First-principles data

Q: What does r2SCAN meta-GGA give for ordered K0.125Li0.875O (P-3m1, #164)?
A: The crystal density is 2.48 g/cm3 and the energy of cohesion is 3.62 eV per atom.

Task: estimate the Boltzmann equation in r2SCAN result for BeGeP2 (Pna2_1, #33).
Answer: proportion of κL due to wave-like phonon tunnelling at 300 K (Boltzmann equation, r2SCAN) 0.19 %, κL,max/κL,min at 300 K (r2SCAN, BTE) 1.01, κ_lat along the lowest-conductivity axis (T = 300 K, BTE, r²SCAN) 52.32 W/m·K, mean relative phonon linewidth at 300 K (BTE, r2SCAN) 0.23 % and orientationally averaged κ_lat at 300 K from r2SCAN 52.6 W/m·K

Q: What does r2SCAN meta-GGA give for Li2HfPd2Ag (P4/mmm, #123)?
A: The formation energy per atom is -0.48 eV per atom.

Q: What does r2SCAN+U give for Mo2P4O15 (P21)?
A: The bulk elastic modulus is 40 GPa.

Q: What does r2SCAN meta-GGA give for InAl3Sb4 (P-43m)?
A: The r2SCAN electronic dielectric constant is 11.00.

Q: What does r2SCAN meta-GGA give for the (10-14) surface of BaHf(BO3)2 (R-3, #148)?
A: The surface energy γ is 0.80 J/m².

Q: What does r2SCAN meta-GGA give for the (111) surface of double perovskite Cs2AgInF6 (Fm-3m)?
A: The surface energy γ is 0.38 J/m².

Task: estimate the r2SCAN meta-GGA result for Ga2Ti2O7 (C2/m, #12).
Answer: formation energy per atom -2.74 eV per atom

Q: What does r2SCAN meta-GGA give for InAlN2 (Pna21)?
A: The formation energy per atom is -0.85 eV per atom.

Task: estimate the r2SCAN+rVV10 with independent particles and HSE06's gap result for Ag3PTe4 (Pmn2_1, #31).
Answer: difference in optical absorption threshold between polarizations 0.36 eV, electronic contribution to the relative permittivity at the independent-particle level 11.45, photovoltaic efficiency limit for an absorber thickness of 500 nm 19.4 % and abs. coeff. (589 nm) 20.59 per μm

Task: estimate the HSE06 hybrid DFT result for beta-SiB3.
Answer: net spin moment 0.00 μ_B/atom

Q: What does r2SCAN meta-GGA give for NiS (Fm-3m, #225)?
A: The volume is 16.7 Å³ per atom.
Experiment gives NiS (R3m) a volume of 13.96 Å³/atom (diffraction).

Task: estimate the r2SCAN meta-GGA result for TlPbAl3SiO8 (Pc, #7).
Answer: rigidity modulus 38 GPa and E-modulus 97 GPa

Q: What does GGA-PBEsol give for Ti3TaN4 (Pm-3m, #221)?
A: The volume is 9.6 Å³ per atom.

Q: What does HSE06 with spin-orbit coupling where it matters, at 300 K give for ZnAl4P4S (R3m, #160)?
A: The density of states effective mass for electrons mde with the HSE06 hybrid functional is 0.85 m_e.

Q: What does Boltzmann equation in r2SCAN+U give for Ra2CaWO6 (Fm-3m, #225) (temperature: 300)?
A: The κl,avg (300 K, phonon BTE, r2SCAN+U) is 3.78 W/m·K, the minimum over directions of the lattice thermal conductivity κl at 300 K from Boltzmann transport using r2SCAN with a Hubbard U correction is 3.78 W/m·K, the κ_lat anisotropy ratio (max/min) at 300 K from BTE calculations using r2SCAN with a Hubbard U correction is 1.00, the mean relative phonon linewidth at 300 K (BTE, r2SCAN+U) is 2.39 % and the relative contribution of phonon coherences to the lattice thermal conductivity at 300 K (BTE, r2SCAN+U) is 5.71 %.